Calculated properties

Ir2CoNiAl4 (P4/mmm)
functional: MACE-MPA-0 (machine-learned potential)
formation energy: -0.78 eV per atom

Zr2VFe3 (R-3m), spins parallel
functional: GGA-PBEsol
magnetic moment: 0.28 μB per atom

Sr2PdLiAs2 (P-6m2), +1% uniaxial strain along [010]
functional: GGA-PBEsol
density of states within about 0.2 eV of the Fermi level: 0.587 states/eV per atom
energy relative to the unstrained cell: 0.721 meV/atom
uniaxial stress, positive in tension: 0.993 GPa

antifluorite K2ReCl6
functional: HSE
remark: not the ground state
volume: 27.7 Å³ per atom
measured: volume = 26.64 Å³/atom (diffraction)